First-principles data

Q: What does PBEsol give for WS₃ [P4̄2₁m]?
A: The computed bandgap energy is 0.00 eV.

Q: What does PBE give for W₃Ge₂Si₄ [C2/m] (applied [001]–[010] shear of +4.5%)?
A: The computed bandgap energy is 0.00 eV.

Task: estimate the HSE06@PBE result for Cd₂MgTe₃ [P6₃mc].
Answer: computed bandgap energy 1.73 eV

Task: estimate the PBE result for Ti₂GaTlS₆ [Pmm2].
Answer: computed bandgap energy 0.18 eV

Q: What does PBE0@PBE give for Si2O3H2 [R-3]?
A: The computed bandgap energy is 8.91 eV.

Task: estimate the PBE result for NiZr₃Si₄ [Pm] (at 7.5 gigapascals).
Answer: computed bandgap energy 0.00 eV

Task: estimate the GW (G0W0 from PBE) result for BiCuSCl₂ [Cmcm].
Answer: computed bandgap energy 1.21 eV
When it is measured, the optical gap is 1.25 eV (at an unstated temperature, by diffuse reflectance, on a polycrystalline sample).

Q: What does LDA give for TiCuRbN₂ [P4̄m2] ([100] axis strained by +3%, remaining dimensions unchanged)?
A: The computed bandgap energy is 0.44 eV.

Q: What does LDA give for Fe3RhN [Pm-3m]?
A: The computed bandgap energy is 0.00 eV.

Q: What does r²SCAN give for Ag2CuSn [P21/m] (+2% biaxial strain in the (001) plane)?
A: The computed bandgap energy is 0.00 eV.

Q: What does HSE06 give for YScGaN3 [Cmmm]?
A: The computed bandgap energy is 1.56 eV.

Task: estimate the HSE06 result for HfSe2 [Pa-3].
Answer: computed bandgap energy 0.59 eV
In experiments on HfSe2 (CdI2-type layered hexagonal, P-3m1), the band gap is 1.22 eV (single crystal, 300 K, optical absorption).

Q: What does PBEsol give for AlPtNb₆ [Pm3̄]?
A: The computed bandgap energy is 0.00 eV.

Task: estimate the HSEsol result for SnIn₂Cd₃O₈ [Cm].
Answer: computed bandgap energy 1.38 eV

Task: estimate the HSE06 result for NiAs-type CrTe [P6₃/mmc] ([112̄0] axis strained by +2%, remaining dimensions unchanged).
Answer: computed bandgap energy 0.00 eV
When unstrained CrTe (B8_1 (NiAs type), P63/mmc) is measured, the band gap is 0 eV (metallic, no gap).

Task: estimate the HSE06@PBE result for a sheet of ZrSSe.
Answer: computed bandgap energy 1.52 eV